First-principles data

AgBS2 in Ima2 by r²SCAN+rVV10 → total magnetic moment per atom 0.00 μ_B/atom
beta-Zn3(PO4)2 in P21/c by r²SCANh → atomic volume 11.2 Å^3/atom; vs experimental value: Zn3(PO4)2 (C2/c): volume 12.80 Å³/atom (diffraction)